Simulation summary

r²SCAN gives Cu2O (#224) a calculated band gap of 0.7 eV. Experimentally, it has a band gap of 2.0 eV (0 K).
GGA-PBE gives MgLa2TiO6 (#14) (+3% axial strain in the [100] direction) a cell parameter a of 5.745 Å, a lattice constant b of 5.601 Å, a cell length c of 9.710 Å, a calculated density of 5.869 g/cc, an avg. NN distance rNN of 2.080 Å and a shortest O–X distance (X in the first shell) of 1.972 Å. Experiment gives MgLa2TiO6 (P21/c) a = 5.564 Å (powder XRD, on the paper's own axes).
GGA-PBE predicts that LaPd2Ge2 (I4/mmm) (at 4 GPa) has an atomic volume of 19 Å3/atom.
GGA-PBEsol gives InGa5N6 (#146) a conduction-band effective mass of 0.14 m_0.
r²SCAN gives W2S3Se (#187) (P-6m2 chemical order, 15% hetero-pairs) a calculated lowest direct bandgap of 1.151 eV.
HSE06@PBE predicts that Ga2TeSe (P-3m1) has a calculated lowest direct bandgap of 0.897 eV. In experiments on GaTe0.5Se0.5 (alloy, monoclinic, C2/m), the band gap is 1.8 eV (nanostructure, photoluminescence).
GGA-PBEsol gives Ge2ZrTiO6 (#107) an atomic volume of 13 Å3/atom.
GGA-PBE predicts that HfSiC2 (#186) (biaxially strained by +1% in the (0001) plane) has a lowest zone-center optical phonon frequency (negative if imaginary) of 30.59 1/cm.
PET-MAD-S 1.6 (machine-learned potential) gives Ag2CuSn (#6) an atomic volume of 17 Å3/atom.
r²SCAN gives GeHfO4 (P-6m2) (remark: doubtful) a directional harmonic mean hole mass ⟨1/mh*⟩⁻¹ of 2.789 m_0.
rev-vdW-DF2 gives SnGe3S2Se2 (#6) an atomic volume of 23 Å3/atom.
MACE-MPA-0 (machine-learned potential) predicts that L12 Pd3Fe (#221) has a polycrystalline longitudinal elastic wave velocity vl of 5.145 km/s, a S-wave velocity of the polycrystalline material of 2.763 km/s and a Debye characteristic temperature from elastic data of 374.1 K.
GGA-PBE gives Y3In5N8 (Cmm2) (+1.2% biaxial strain in the (001) plane) (remark: doubtful) a directional harmonic mean hole mass ⟨1/mh*⟩⁻¹ of 0.538 m_0.
HSE06 predicts that a freestanding sheet of MoS2 (biaxial in-plane strain ε = +3%) has a calculated band gap of 1.7 eV.
r2SCAN+D3(BJ) predicts that AuAlNI (R3m) has a calculated density of 7.388 g/cc, an avg. NN distance rNN of 2.447 Å, a cell parameter a of 3.101 Å, a cell length c of 29.54 Å and an average distance from the Al site to its 3 nearest neighbors of 1.793 Å.
SCAN gives Li3In (#225) an atomic volume of 18 Å3/atom.